Calculated properties

r2SCAN predicts that LiCu4As2 (R-3m) has a K_0 of 64 GPa.

r2SCAN gives As2HfO7 (P21) a K_0 of 45 GPa.

r2SCAN predicts that Mg5PtIn (P4/mmm) has a K_0 of 57 GPa.

r2SCAN+rVV10 gives Ga4KLa3 (Pmmn) a K_0 of 23 GPa.

r2SCAN+U gives SrVSi2O6 (C2/c) a K_0 of 123 GPa.

r2SCAN predicts that Ca3Sc2Si3O12 (Ia-3d) has a K_0 of 144 GPa.

r2SCAN predicts that HfTaN3 (R-3) has a K_0 of 259 GPa.

r2SCAN predicts that Sc4ZrN5 (I4/mmm) has a K_0 of 225 GPa.

r2SCAN gives Ga6O14Sr5 (P21/c) a K_0 of 97 GPa.

r2SCAN+rVV10 predicts that Cs2ZrSnTe4 (Pbcm) has a K_0 of 31 GPa.

r2SCAN gives CuBe (Pm-3m) a K_0 of 156 GPa.

r2SCAN gives Au2C2Ta3 (P63/mmc) a K_0 of 216 GPa.

r2SCAN+U gives paramontroseite VO2 (Pnma) a K_0 of 146 GPa. When VO2 (monoclinic M1, P21/c) is measured, the bulk modulus is 213 GPa (300 K, high-pressure powder XRD).

r2SCAN predicts that Li2BiSbO6 (Pnn2) has a K_0 of 100 GPa.

r2SCAN predicts that Cs2O12Te3Zr (P4332) has a K_0 of 119 GPa.

r2SCAN predicts that Au6HfY (P21/m) has a K_0 of 135 GPa.